Simulation summary

At the DFT (r2SCAN) level, CdHOBr in #186 ((0001) biaxial strain, ε_∥ = +4.5%, ε_⊥ = 0) shows a static dielectric constant κ of 9.8.

At the DFT (PBEsol) level, MgNiCuSn in F-43m shows a lowest zone-centre optic mode frequency (negative when imaginary) of 106.6 cm^-1, an e-ph coupling constant of 0.363 and an electron mean free path λ (300 K) of 13.38 nm.

In experiments on unstrained ReO3 (Pm-3m), the resistivity is 6.95 μΩ cm (300 K) and the resistivity is 10 μΩ cm (300 K). At the DFT (PBEsol) level, cubic rhenium(VI) oxide in #221 (uniaxial [111] strain of +1%) shows an ab-plane electron-phonon resistivity at 300 K of 5.286 μΩ cm, a phonon-induced electrical resistivity in the c direction at 300 K of 5.123 μΩ cm, an e-ph coupling constant of 0.202 and an electron mean free path λ (300 K) of 26.14 nm.

At the hybrid DFT (HSE06) level, WPd3 in #139 shows a theoretical band gap E_g of 0.00 eV.

At the hybrid DFT (HSE06) level, NbFe4Pd in F-43m shows a D(E) averaged from about 0.2 eV below to about 0.2 eV above E_F of 0.596 states/eV per atom, a spin polarisation in the vicinity of the Fermi level of -33.97 % and a max. atomic spin moment m_s of 3.009 μ_B.

According to HSEsol, TiMo2Ru3 in #123 (lattice parameters set to TiTa2Ru3 values) has a theoretical band gap E_g of 0.00 eV.

According to hybrid DFT (HSE06), Ba3Sc2ZrS5O4 in #1 has a volume per atom of 20.7 A^3/atom.

According to DFT (PBEsol), Ti2Sn in #194 (at p = 12 GPa) (remark: without LO-TO splitting) has a top zone-centre optical mode of 325 cm^-1.

According to TM, Ta3WSi2 in #42 has an enthalpy of formation of -0.57 eV/atom.

According to DFT (r2SCAN), Ca4Au4BiSb3 in #215 has a D(E) averaged from about 0.4 eV below to about 0.4 eV above E_F of 0.076 states/eV per atom.

According to HISS, Sr5LaMg2Ag4 in I4/mmm has a volume per atom of 32.6 A^3/atom.

According to DFT (LDA), MgC2 in P42/mnm (remark: without LO-TO splitting) has a top zone-centre optical mode of 1962 cm^-1.